Computed values

Li<sub>2</sub>InGaSe<sub>4</sub> (space group #82), uniaxial [001] strain of +1% by DFT-r2SCAN => a-axis length 5.905 Å, cell parameter along the c axis 11.41 Å, ρ<sub>calc</sub> 4.294 g/cm³, avg. NN distance r<sub>NN</sub> 2.474 Å, minimum distance from Li to its nearest neighbors 2.535 Å, distance from lithium to the furthest atom in its first coordination sphere 2.568 Å
YSeI (space group Pmmn), -1% biaxial strain in the (001) plane by HSE06+D3 => a-axis length 4.183 Å, b-axis lattice constant 5.556 Å, cell parameter along the c axis 9.315 Å, ρ<sub>calc</sub> 4.522 g/cm³, avg. NN distance r<sub>NN</sub> 2.877 Å, minimum distance from I to its nearest neighbors 3.021 Å
GaAl<sub>3</sub>P<sub>3</sub>Sb (space group #8), uniaxial [010] strain of -3% by DFT-HSE06 => a-axis length 14.88 Å, b-axis lattice constant 3.864 Å, cell parameter along the c axis 6.958 Å, ρ<sub>calc</sub> 3.428 g/cm³, avg. NN distance r<sub>NN</sub> 2.395 Å, minimum distance from Al to its nearest neighbors 2.357 Å
alpha-As2Te3 (space group C2/m), -1.5% uniaxial strain along [001] by r²SCAN+D3(BJ) => a-axis length 14.61 Å, b-axis lattice constant 4.035 Å, cell parameter along the c axis 9.821 Å, ρ<sub>calc</sub> 6.135 g/cm³, avg. NN distance r<sub>NN</sub> 2.707 Å, minimum distance from Te to its nearest neighbors 2.640 Å; vs expt.: As2Te3 (C2/m): a = 14.4 Å (300 K, on the paper's own axes); unstrained As2Te3 (monoclinic, C2/m): density = 6.25 g/cm³
SiC (space group #24) by DFT-r2SCAN => a-axis length 4.378 Å, b-axis lattice constant 4.476 Å, cell parameter along the c axis 8.965 Å, ρ<sub>calc</sub> 3.031 g/cm³, avg. NN distance r<sub>NN</sub> 1.802 Å, minimum distance from C to its nearest neighbors 1.635 Å; vs expt.: SiC (phase not stated): density = 3.21 g/cm³ (platelets)
ZrAuGe<sub>2</sub> (space group #123) by DFT-r2SCAN => a-axis length 4.339 Å, cell parameter along the c axis 3.793 Å, ρ<sub>calc</sub> 10.08 g/cm³, avg. NN distance r<sub>NN</sub> 2.882 Å
La<sub>2</sub>Mn<sub>2</sub>O<sub>3</sub>Te<sub>2</sub> (space group #139) by DFT-HSE06 => a-axis length 4.176 Å, cell parameter along the c axis 20.78 Å, ρ<sub>calc</sub> 6.331 g/cm³, avg. NN distance r<sub>NN</sub> 2.423 Å, minimum distance from La to its nearest neighbors 2.394 Å, distance from lanthanum to the furthest atom in its first coordination sphere 2.394 Å
In<sub>3</sub>GaPSb<sub>3</sub> (space group #160) by DFT-r2SCAN => a-axis length 4.446 Å, cell parameter along the c axis 43.71 Å, ρ<sub>calc</sub> 5.395 g/cm³, avg. NN distance r<sub>NN</sub> 2.669 Å, minimum distance from Ga to its nearest neighbors 2.652 Å, distance from gallium to the furthest atom in its first coordination sphere 2.701 Å
Mn<sub>3</sub>Mo (space group #71) by DFT-PBEsol => a-axis length 3.055 Å, b-axis lattice constant 3.977 Å, cell parameter along the c axis 7.855 Å, ρ<sub>calc</sub> 9.074 g/cm³, avg. NN distance r<sub>NN</sub> 2.483 Å, minimum distance from Mo to its nearest neighbors 2.498 Å
RbBrF2 (space group P63/mmc) by DFT-HSE06 => a-axis length 4.592 Å, cell parameter along the c axis 12.24 Å, ρ<sub>calc</sub> 3.020 g/cm³, avg. NN distance r<sub>NN</sub> 2.188 Å, minimum distance from Br to its nearest neighbors 1.960 Å, distance from bromine to the furthest atom in its first coordination sphere 1.960 Å
PbCO<sub>2</sub>Cl (space group #12) by DFT-r2SCAN => a-axis length 5.933 Å, b-axis lattice constant 5.901 Å, cell parameter along the c axis 9.471 Å, ρ<sub>calc</sub> 5.770 g/cm³, avg. NN distance r<sub>NN</sub> 1.858 Å, ∠(a, c) of the conventional cell 95.62 degrees; vs expt.: a = 5.941, b = 5.871, c = 9.421 Å (powder X-ray diffraction, on the paper's own axes)
IrAl<sub>2</sub> (space group #189) by DFT-r2SCAN => a-axis length 7.104 Å, cell parameter along the c axis 2.973 Å, ρ<sub>calc</sub> 9.440 g/cm³, avg. NN distance r<sub>NN</sub> 2.570 Å
cubic Cs<sub>2</sub>AgBiBr<sub>6</sub> by DFT-r2SCAN => a-axis length 11.34 Å, ρ<sub>calc</sub> 4.838 g/cm³, avg. NN distance r<sub>NN</sub> 3.056 Å, minimum distance from Ag to its nearest neighbors 2.812 Å, distance from silver to the furthest atom in its first coordination sphere 2.812 Å; vs expt.: a = 11.29 Å (293 K, powder X-ray diffraction)
Sn<sub>2</sub>Sb<sub>2</sub>Se<sub>5</sub> (space group #8) by DFT-r2SCAN => a-axis length 13.23 Å, b-axis lattice constant 5.858 Å, cell parameter along the c axis 9.330 Å, ρ<sub>calc</sub> 5.625 g/cm³, avg. NN distance r<sub>NN</sub> 2.760 Å, ∠(a, c) of the conventional cell 134.4 degrees
MnGa4 (space group Im-3m) by DFT-r2SCAN => a-axis length 5.572 Å, ρ<sub>calc</sub> 6.410 g/cm³, avg. NN distance r<sub>NN</sub> 2.413 Å, minimum distance from Ga to its nearest neighbors 2.413 Å, distance from gallium to the furthest atom in its first coordination sphere 2.413 Å; vs expt.: a = 5.596 Å (cubic PtHg4 type, 300 K, powder X-ray diffraction)
BeZn4SeTe4 (space group Imm2) by DFT-r2SCAN => a-axis length 4.196 Å, b-axis lattice constant 4.196 Å, cell parameter along the c axis 29.70 Å, ρ<sub>calc</sub> 5.460 g/cm³, avg. NN distance r<sub>NN</sub> 2.545 Å, minimum distance from Zn to its nearest neighbors 2.495 Å